According to PET-OMat-S (machine-learned potential), trigonal Au$_{2}$Ag$_{2}$In in P3m1 has an elastic constant C44 of 25.52 GPa, a Poisson's ratio (Hill average) of 0.421, a longitudinal speed of sound in a polycrystal of 2.801 km/s, a transverse speed of sound in a polycrystal of 1.035 km/s and an elastic Debye temperature of 130.8 K. As measured, Tl (P63/mmc) has a C44 of 7.26 GPa (single crystal, 300 K, ultrasonic pulse-echo), a Poisson's ratio of 0.45 (α-Tl, hcp), a longitudinal speed of sound of 1630 m/s (hcp), a transverse speed of sound of 480 m/s and a Debye temperature of 90 K. At the PET-OMat-S (machine-learned potential) level, hexagonal Tl in P6$_{3}$/mmc shows an elastic constant C44 of 2.30 GPa, a Poisson's ratio (Hill average) of 0.457, a longitudinal speed of sound in a polycrystal of 1.707 km/s, a transverse speed of sound in a polycrystal of 0.481 km/s and an elastic Debye temperature of 51.73 K. At the DFT (PBE) level, rhombohedral InGa$_{3}$Sb$_{4}$ in R3m (remark: doubtful) shows an elastic constant C44 of 22.05 GPa, a Poisson's ratio (Hill average) of 0.275, a Vickers hardness (empirical estimate) of 3.341 GPa, a longitudinal speed of sound in a polycrystal of 3.659 km/s, a transverse speed of sound in a polycrystal of 2.039 km/s and an elastic Debye temperature of 213.7 K. At the SevenNet-0+D3(BJ) (machine-learned potential) level, trigonal InGa$_{3}$Se$_{4}$ in P3m1 shows an elastic constant C44 of 8.23 GPa and a Poisson's ratio (Hill average) of 0.288. According to PET-OMat-S (machine-learned potential), tetragonal MnFePd$_{3}$Ni$_{3}$ in P$\bar{4}$m2 has an elastic constant C44 of 95.19 GPa, a Poisson's ratio (Hill average) of 0.310, a longitudinal speed of sound in a polycrystal of 5.143 km/s, a transverse speed of sound in a polycrystal of 2.696 km/s and an elastic Debye temperature of 380.8 K. According to PET-MAD-S 1.6 (machine-learned potential), tetragonal CSi$_{7}$ in I$\bar{4}$2m has an elastic constant C44 of 89.40 GPa, a Poisson's ratio (Hill average) of 0.225, a Vickers hardness (empirical estimate) of 10.90 GPa, a longitudinal speed of sound in a polycrystal of 8.973 km/s, a transverse speed of sound in a polycrystal of 5.344 km/s and an elastic Debye temperature of 683.3 K. According to MACE-MPA-0 (machine-learned potential), trigonal LiInSeTe in P3m1 has an elastic constant C44 of 8.99 GPa, a Poisson's ratio (Hill average) of 0.324, a longitudinal speed of sound in a polycrystal of 2.986 km/s, a transverse speed of sound in a polycrystal of 1.525 km/s and an elastic Debye temperature of 174.7 K. According to MACE-MPA-0 (machine-learned potential), tetragonal SnHgS$_{2}$ in P4/mmm has an elastic constant C44 of 14.93 GPa. At the PET-OMat-S (machine-learned potential) level, rhombohedral CrV$_{3}$O$_{6}$ in R3 shows an elastic constant C44 of 90.11 GPa. Experiment gives SnO2 (P42/mnm) a C44 of 103 GPa (single crystal, ultrasonic pulse superposition), a Poisson's ratio of 0.29 (298 K), a longitudinal speed of sound of 6.91 km/s (polycrystal, ultrasonic), a transverse speed of sound of 3.4 km/s (cassiterite) and a Debye temperature of 554.8 K (rutile, 298 K, from elastic constants, Hill average of measured single-crystal constants). According to PET-OMAD-S (machine-learned potential), rutile SnO$_{2}$ in P4$_{2}$/mnm has an elastic constant C44 of 87.47 GPa, a Poisson's ratio (Hill average) of 0.381, a longitudinal speed of sound in a polycrystal of 5.980 km/s, a transverse speed of sound in a polycrystal of 2.619 km/s and an elastic Debye temperature of 382.7 K. In the lab, FeCoNi (Fm-3m) shows a Poisson's ratio of 0.35 (polycrystal). According to EAM (force field), tetragonal FeCoNi in I4mm has an elastic constant C44 of 118.0 GPa and a Poisson's ratio (Hill average) of 0.370. At the PET-MAD-S 1.6 (machine-learned potential) level, tetragonal Ca$_{3}$Hf$_{3}$Si$_{2}$C$_{2}$ in P$\bar{4}$m2 shows an elastic constant C44 of 54.35 GPa, a Poisson's ratio (Hill average) of 0.215, a longitudinal speed of sound in a polycrystal of 5.447 km/s, a transverse speed of sound in a polycrystal of 3.282 km/s and an elastic Debye temperature of 403.1 K. At the PET-OMat-S (machine-learned potential) level, In3GaAl2N6 in P3m1 shows an elastic constant C44 of 60.62 GPa, a Poisson's ratio (Hill average) of 0.286, a Vickers hardness (empirical estimate) of 10.87 GPa, a longitudinal speed of sound in a polycrystal of 6.510 km/s, a transverse speed of sound in a polycrystal of 3.563 km/s and an elastic Debye temperature of 497.0 K. According to DFT (PBEsol), cubic Zn$_{2}$Ta$_{2}$O$_{7}$ in Fd$\bar{3}$m has an elastic constant C44 of 64.45 GPa, a Poisson's ratio (Hill average) of 0.287, a longitudinal speed of sound in a polycrystal of 5.705 km/s, a transverse speed of sound in a polycrystal of 3.119 km/s and an elastic Debye temperature of 452.8 K. At the PET-OMat-S (machine-learned potential) level, tetragonal TaNbRu$_{6}$ in P4/mmm shows an elastic constant C44 of 154.4 GPa, a Poisson's ratio (Hill average) of 0.303, a longitudinal speed of sound in a polycrystal of 5.739 km/s, a transverse speed of sound in a polycrystal of 3.050 km/s and an elastic Debye temperature of 413.2 K. At the SevenNet-l3i5 (machine-learned potential) level, Mg3SeTe2 in P63mc shows an elastic constant C44 of 12.22 GPa. At the PET-OMat-S (machine-learned potential) level, trigonal TaSnSi in P3$_{2}$12 shows an elastic constant C44 of 80.83 GPa, a Poisson's ratio (Hill average) of 0.276, a longitudinal speed of sound in a polycrystal of 4.827 km/s, a transverse speed of sound in a polycrystal of 2.685 km/s and an elastic Debye temperature of 340.4 K. According to SevenNet-0 (machine-learned potential), trigonal ScYAl$_{2}$O$_{6}$ in P$\bar{3}$m1 has an elastic constant C44 of 126.8 GPa. At the DFT (PBE) level, rhombohedral HgZnSSe in R3m shows an elastic constant C44 of 17.93 GPa, a Poisson's ratio (Hill average) of 0.332, a longitudinal speed of sound in a polycrystal of 3.603 km/s, a transverse speed of sound in a polycrystal of 1.806 km/s and an elastic Debye temperature of 205.2 K. At the DFT (PBE) level, L12 Ni3Pt in Pm-3m shows an elastic constant C44 of 121.7 GPa, a largest spin moment on one atom of 0.742 μB, a Poisson's ratio (Hill average) of 0.306, a longitudinal speed of sound in a polycrystal of 4.970 km/s, a transverse speed of sound in a polycrystal of 2.629 km/s and an elastic Debye temperature of 379.4 K. According to MACE-MPA-0 (machine-learned potential), rhombohedral Fe$_{3}$Mn in R$\bar{3}$m has an elastic constant C44 of 68.67 GPa, a Poisson's ratio (Hill average) of 0.249, a longitudinal speed of sound in a polycrystal of 5.348 km/s, a transverse speed of sound in a polycrystal of 3.091 km/s and an elastic Debye temperature of 453.4 K. According to MACE-MPA-0 (machine-learned potential), Ge11Si in P3m1 has an elastic constant C44 of 38.17 GPa, a Poisson's ratio (Hill average) of 0.258, a Vickers hardness (empirical estimate) of 6.518 GPa, a longitudinal speed of sound in a polycrystal of 5.165 km/s, a transverse speed of sound in a polycrystal of 2.951 km/s and an elastic Debye temperature of 342.9 K. According to DFT (PBEsol), trigonal CdHgS$_{2}$ in P3m1 (on the lattice of CdHgSe2) has an elastic constant C44 of 15.21 GPa, a Poisson's ratio (Hill average) of 0.254, a longitudinal speed of sound in a polycrystal of 3.170 km/s, a transverse speed of sound in a polycrystal of 1.820 km/s and an elastic Debye temperature of 196.9 K. At the PET-OMat-S (machine-learned potential) level, Sc2MnO3S in P-6m2 (remark: doubtful: it relaxed to a cell whose proportions differ from the given one's by over 8%) shows an elastic constant C44 of 5.42 GPa and a Poisson's ratio (Hill average) of 0.286.